Calculated properties

When ordered Ga₀.₅Al₀.₅P₀.₅Sb₀.₅ in Pmm2, #25 is calculated with MACE-MPA-0 (machine-learned potential), the bulk modulus is 66 GPa. We ran DFT-PBEsol on Pt and found that its bulk modulus is 296 GPa. In experiments on Pt (Fm-3m), the bulk modulus is 280.1 GPa (single crystal, adiabatic). When VNbAs2Cl2 in P2/m is calculated with PET-OMat-S (machine-learned potential), the bulk modulus is 42 GPa. When B₂NP in P4̄m2, #115 is calculated with MACE-MPA-0 (machine-learned potential) (remark: doubtful: it relaxed to a cell whose proportions differ from the given one's by over 8%), the bulk modulus is 167 GPa.